Simulation summary

Compound & Symmetry & System & Method & Remark & Result & measured \\
\hline
Ca3LaP2N & Immm & CB electrons & r2SCAN + SOC & The undoped crystal's own electrons and holes change the coefficient by 10 μV/K or more up to 10¹⁸ per cm³ at 900 K, and the second set's often at heavier doping and lower temperature too. Those values hang on the gap, and on giving electrons and holes the same relaxation time. r2SCAN usually makes a gap too narrow. HSE06 gives these bands a gap of 1.41 eV & maximum PF/τ at 300 K 4.3 ×10¹⁰ W/(m K² s); maximum PF/τ at 600 K 13 ×10¹⁰ W/(m K² s); maximum PF/τ at 900 K 28 ×10¹⁰ W/(m K² s) & - \\
Al2VCl8 & C2/c & - & r2SCAN+U+rVV10 & - & rms displacement of Al along the a axis at 298 K 0.142 angstrom; rms vibrational amplitude of Al in the b direction at 298 K 0.155 angstrom; r.m.s. amplitude of thermal vibration of Al along the c-axis at T = 298 K 0.122 angstrom; rms displacement of V along the a axis at 298 K 0.137 angstrom; rms vibrational amplitude of V in the b direction at 298 K 0.150 angstrom; r.m.s. amplitude of thermal vibration of V along the c-axis at T = 298 K 0.112 angstrom & - \\
BiRhSe & P213 & holes & r2SCAN + SOC & The undoped crystal's own electrons and holes change the coefficient by 10 μV/K or more up to 10¹⁸ per cm³ at 300 K, up to 10¹⁹ at 600 K and up to 10²⁰ at 900 K, and the second set's often at heavier doping and lower temperature too. Those values hang on the gap, and on giving electrons and holes the same relaxation time. r2SCAN usually makes a gap too narrow. HSE06 gives these bands a gap of 0.54 eV & thermopower at 300 K for a doping level of 1e+18 cm⁻³ 518 uV/K; thermopower at 300 K for a doping level of 1e+19 cm⁻³ 333 uV/K; thermopower at 300 K for a doping level of 1e+20 cm⁻³ 154 uV/K; thermopower at 300 K for a doping level of 1e+21 cm⁻³ 51 uV/K & - \\
NiScF6 & R-3 & - & r2SCAN+U and PBEsol+U & - & frequency of the strongest IR mode 485 cm-1; integrated molar absorption coefficient of the strongest IR band 1664 km/mol; IR intensity summed over all modes 4042 km/mol; highest polar longitudinal optical phonon frequency 647 cm-1 & - \\
InAs3O9 & Cc & holes & r2SCAN + SOC & - & maximum PF/τ at 300 K 6.0 ×10¹⁰ W/(m K² s); maximum PF/τ at 600 K 6.9 ×10¹⁰ W/(m K² s); maximum PF/τ at 900 K 6.7 ×10¹⁰ W/(m K² s) & - \\
SrBi2O6 & P-31m & - & DFT (r2SCAN) & - & average linear coefficient of thermal expansion (CTE) at 1300 K 8.7 ppm/°C & - \\
PrMnGeO5 & P-1 & - & r2SCAN+U & - & c_v at 298 K 0.433 J g⁻¹ K⁻¹ & - \\
Na2AgSb & Cmcm & - & r2SCAN+rVV10 & - & phonon free energy at 50 K 20 meV atom⁻¹; phonon free energy at 100 K 13 meV atom⁻¹; phonon free energy at 200 K -14 meV atom⁻¹; phonon free energy at 298 K -53 meV atom⁻¹; phonon free energy at 600 K -217 meV atom⁻¹; phonon free energy at 1000 K -494 meV atom⁻¹ & - \\
CuBeGaSe3 & Cm & - & DFT (r2SCAN) & - & C44 45.1 GPa; C55 41.2 GPa; C66 29.5 GPa; C15 -1.9 GPa; C25 -10.5 GPa; C35 15.6 GPa & - \\
K2Hf3OF12 & R-3m & at 600 K & DFT (r2SCAN) & - & cubic-to-harmonic force ratio in percent at classical thermal displacements 22; four-phonon share of heat-carrying phonon scattering in per cent 14; 100 × κ_C/(κ_P + κ_C) 52 & - \\
Er2Mg2Ru & I4/mmm & - & DFT (r2SCAN) & - & percent expansion of the a axis for 1% volume expansion 0.16; Δc/c (%) per 1% ΔV/V 0.69 & - \\
α-HgS & - & CB electrons & PBEsol on HSE06 bands + SOC & - & phonon cutoff energy 43 meV & - \\
Sr5P8 & C2/m & - & r2SCAN+rVV10 & - & one-dimensional r.m.s. amplitude of vibration of strontium atoms at 298 K 0.104 angstrom; one-dimensional r.m.s. amplitude of vibration of phosphorus atoms at 298 K 0.089 angstrom & - \\
full-Heusler Ni2TiIn & - & - & DFT (r2SCAN) & - & one-dimensional r.m.s. amplitude of vibration of nickel atoms at 298 K 0.112 angstrom; one-dimensional r.m.s. amplitude of vibration of titanium atoms at 298 K 0.078 angstrom; one-dimensional r.m.s. amplitude of vibration of indium atoms at 298 K 0.091 angstrom & - \\
Ca3SnH2 & Cmcm & - & DFT (r2SCAN) & - & energy above the convex hull 0.0 meV atom⁻¹; cohesive energy 3.11 eV/atom; crystallographic density D_x 3.04 g/cm³; formation energy with SOC -0.749 eV/atom & - \\
MgHgSe2 & P21/m & - & r2SCAN+rVV10 & - & phonon free energy at 50 K 24 meV atom⁻¹; phonon free energy at 100 K 17 meV atom⁻¹; phonon free energy at 200 K -9 meV atom⁻¹; phonon free energy at 298 K -47 meV atom⁻¹; phonon free energy at 600 K -205 meV atom⁻¹; phonon free energy at 1000 K -475 meV atom⁻¹ & - \\
Li(NH3)I & Cmc21 & - & r2SCAN+rVV10 & - & phonon free energy at 50 K 180 meV atom⁻¹; phonon free energy at 100 K 176 meV atom⁻¹; phonon free energy at 200 K 161 meV atom⁻¹; phonon free energy at 298 K 140 meV atom⁻¹; phonon free energy at 600 K 47 meV atom⁻¹; phonon free energy at 1000 K -119 meV atom⁻¹ & - \\
Ac2BiIrO8 & P-1 & at 300 K & DFT (r2SCAN) & - & median phonon group velocity (heat-carrying modes, κ_max direction) 1.9 km s⁻¹; median lifetime of the phonons responsible for heat conduction along the easiest heat-flow direction 17 ps & - \\
CdBeO2 & I-42d & - & DFT (r2SCAN) & - & energy above the convex hull 108 meV atom⁻¹; cohesive energy 4.65 eV/atom; crystallographic density D_x 6.15 g/cm³ & - \\
CaCl2·6H2O & P321 & holes & HSE06 + SOC & - & thermopower at 300 K for a doping level of 1e+18 cm⁻³ 701 uV/K; thermopower at 300 K for a doping level of 1e+19 cm⁻³ 502 uV/K; thermopower at 300 K for a doping level of 1e+20 cm⁻³ 306 uV/K; thermopower at 300 K for a doping level of 1e+21 cm⁻³ 124 uV/K & - \\
Sr3TaAs3O & Pnma & - & r2SCAN+rVV10 & - & c_v at 298 K 0.270 J g⁻¹ K⁻¹ & - \\
PdBr2 & C2/c & electrons & r2SCAN + SOC & The undoped crystal's own electrons and holes change the coefficient by 10 μV/K or more up to 10¹⁹ per cm³ at 900 K, and the second set's often at heavier doping and lower temperature too. Those values hang on the gap, and on giving electrons and holes the same relaxation time. r2SCAN usually makes a gap too narrow. HSE06 gives these bands a gap of 1.84 eV & thermopower at 300 K for a doping level of 1e+18 cm⁻³ -539 uV/K; thermopower at 300 K for a doping level of 1e+19 cm⁻³ -342 uV/K; thermopower at 300 K for a doping level of 1e+20 cm⁻³ -163 uV/K; thermopower at 300 K for a doping level of 1e+21 cm⁻³ -58 uV/K & - \\
CaRh2O4 & Pnma & - & r2SCAN + SOC & The undoped crystal's own electrons and holes change the coefficient by 10 μV/K or more up to 10¹⁹ per cm³ at 900 K, and the second set's often at heavier doping and lower temperature too. Those values, of which some even have their sign reversed, hang on the gap, and on giving electrons and holes the same relaxation time. r2SCAN usually makes a gap too narrow. HSE06 gives these bands a gap of 2.76 eV; The holes are so heavy that they may hop rather than move in bands, which the calculation assumes & intrinsic Seebeck coefficient along the a axis at 900 K -679 uV/K; thermopower S (undoped, b direction, 900 K) -545 uV/K; intrinsic Seebeck coefficient along the c axis at 900 K -624 uV/K & - \\
CrN & P63/mmc & - & r2SCAN and PBEsol+U & - & low-frequency dielectric constant 30.4 & CrN (Fm-3m): static permittivity = 53 \\